Al2O3 (space group Pbcn, orthorhombic) by GGA-PBEsol → mean atomic volume 8 Å3/atom; vs experiment: Al2O3 (R-3c): volume 8.47 Å³/atom (diffraction)
K3(CO3)F (space group R-3c, rhombohedral) by r²SCAN → mean atomic volume 16 Å3/atom; vs experiment: volume 16.27 Å³/atom (diffraction)
TeO2 (space group P212121, orthorhombic) by r2SCAN+rVV10 → mean atomic volume 15 Å3/atom; vs experiment: volume 15.23 Å³/atom (diffraction)
Zn2PCl (space group Pna21) by r²SCAN → mean atomic volume 22 Å3/atom
Li2GeN2 (space group I-42d, tetragonal) by r2SCAN+rVV10 → mean atomic volume 10 Å3/atom
BeGe2F6 (space group C2, monoclinic) by r2SCAN+rVV10 → mean atomic volume 14 Å3/atom
MoSi2P2Te2 (space group P-6m2, hexagonal) by r2SCAN+rVV10 → mean atomic volume 23 Å3/atom
(NO2)BF4 (space group I-4, tetragonal) by optB86b-vdW → mean atomic volume 14 Å3/atom; vs experiment: (NO2)BF4 (P21/c): volume 12.36 Å³/atom (100 K, diffraction)
AgSbSe2 (space group Fd-3m, cubic) by r²SCAN → mean atomic volume 24 Å3/atom
BaPdBi (space group P63/mmc, hexagonal) by r²SCAN → mean atomic volume 32 Å3/atom
MnBr2 (space group P-3m1, trigonal) by r2SCAN+U+rVV10 → mean atomic volume 27 Å3/atom
NaInSe2 (space group I-42d, tetragonal) by GGA-PBEsol → mean atomic volume 30 Å3/atom; vs experiment: NaInSe2 (R-3m): volume 23.79 Å³/atom (diffraction)
RhIrO4 (space group Cmmm, orthorhombic) by r²SCAN → mean atomic volume 10 Å3/atom
RbSCN (space group Cm, monoclinic) by r2SCAN+rVV10 → mean atomic volume 23 Å3/atom
TaMoH3 (space group P4/nmm) by r²SCAN → mean atomic volume 8 Å3/atom
Li2MgTl (space group F-43m, cubic) by r²SCAN → mean atomic volume 20 Å3/atom; vs experiment: Li2MgTl (Fm-3m): volume 19.68 Å³/atom (diffraction)
BaIn2Cl6 (space group R-3) by GGA-PBEsol → mean atomic volume 38 Å3/atom
Zr2HS3Cl3 (space group Cm) by r2SCAN+rVV10 → mean atomic volume 24 Å3/atom
CaThB4C4 (space group P4/m, tetragonal) by GGA-PBEsol → mean atomic volume 11 Å3/atom
KAg3O2 (space group Ibam, orthorhombic) by r²SCAN → mean atomic volume 18 Å3/atom
BaPtF6 (space group R-3, rhombohedral) by r²SCAN → mean atomic volume 14 Å3/atom
TlPbTeI (space group Ama2, orthorhombic) by r2SCAN+rVV10 → mean atomic volume 36 Å3/atom
ZnBeSe2 (space group I-42d, tetragonal) by HSE → mean atomic volume 20 Å3/atom
VRe2B4 (space group Immm) by GGA-PBE → mean atomic volume 9 Å3/atom
ordered Sn0.5Ge0.5Cl2 (space group Amm2, orthorhombic) by r2SCAN+rVV10 → mean atomic volume 34 Å3/atom
BaRh2Si2 (space group I4/mmm, tetragonal) by r²SCAN → mean atomic volume 21 Å3/atom
CaWN3 (space group C2/m) by r²SCAN → mean atomic volume 14 Å3/atom
TaMoS4 (space group P3m1) by r2SCAN+rVV10 → mean atomic volume 19 Å3/atom
Pt2HfAl (space group P63/mmc, hexagonal) by r²SCAN → mean atomic volume 17 Å3/atom
Na2TeO4 (space group Pbam, orthorhombic) by r²SCAN → mean atomic volume 12 Å3/atom; vs experiment: Na2TeO4 (Pbcn): volume 13.22 Å³/atom (diffraction)
NaPt2In (space group I4/mmm, tetragonal) by r²SCAN → mean atomic volume 17 Å3/atom
Na2CdGeO4 (space group Pc, monoclinic) by r²SCAN → mean atomic volume 15 Å3/atom